Simulation summary

WSe2:Nb ([Nb] = 10^20.7 cm⁻³, growth temperature 1100 °C, anion share 0.55)
functional: HSE06 defect energies with mass action
log₁₀ of the valence-band hole concentration in cm⁻³: 20.70
log₁₀ of the solute saturation concentration in cm⁻³: 21.03
μ − μ_sat: -0.228 eV

Ca7Ag4Si4 [Immm]
functional: r2SCAN meta-GGA
formation energy: -0.44 eV per atom

Sr2PbHf2O7 [I4/mmm, tetragonal]
functional: HSE06 hybrid DFT
calculated bandgap: 4.58 eV

EuZn2Sb2 [P-3m1, trigonal]
functional: r2SCAN+rVV10
calculated bandgap: 0.00 eV
observed: band gap 0.45 eV (295 K)

Td-tantalum iridium telluride
functional: r2SCAN+rVV10
volume: 26.7 Å3/atom

trigonal barium disilicide(10-11) slab
functional: DFT (PBE)
work function Φ: 3.10 eV

threefold-coordinated oxygen vacancy adjacent to Zr and Al in polar HfO2 at Δμ(O) = −2 eV
functional: HSE06 hybrid DFT
remark: Fermi level 2 eV below the conduction edge
E_form: 4.04 eV

Si(111) surface strained by +2% with CH3 groups, F atoms and H atoms each occupying one third of the sites
functional: DFT (PBEsol)
grafting reaction energy: -0.199 eV per site

MoP2 [Cmc21], (021) surface
functional: r2SCAN meta-GGA
γ_surf: 1.71 J/m^2

RbKCuP [Pbcm, orthorhombic]
functional: r2SCAN+rVV10
magnetic moment per atom: 0.00 μ_B/atom

Ba3La4O9 [R3]
functional: r2SCAN meta-GGA
formation energy: -3.31 eV per atom

HO-Si(O)-CH2-Si-NH2 dimer configuration at an applied strain of −1%
functional: VASP (PBE, half hole)
N(1s) core-electron binding energy shift: -0.59 eV
left-atom Si 2p BE shift: 1.61 eV
Si 2p CLS (right atom): 0.74 eV

Ti5CuSb2(001) slab [I4/mcm, tetragonal]
functional: r2SCAN meta-GGA
work function Φ: 3.58 eV

NdNiSn2 [Cmmm]
functional: r2SCAN meta-GGA
remark: 4f moments left out
magnetic moment per atom: 0.00 μ_B/atom

LiCrNH [P4/mmm, tetragonal]
functional: r2SCAN meta-GGA
magnetic moment per atom: 0.00 μ_B/atom

AlB2-type uranium diboride
functional: DFT (PBE)
crystallographic density Dx: 13.02 g/cm³
energy relative to competing phases: -162 meV per atom
cohesive energy: 6.85 eV per atom
DOS at the Fermi level: 0.83 per eV per atom
observed: density 12.7 g/cm³ (hexagonal), cohesive energy 430.3 kcal/mol (derived from the formation enthalpy)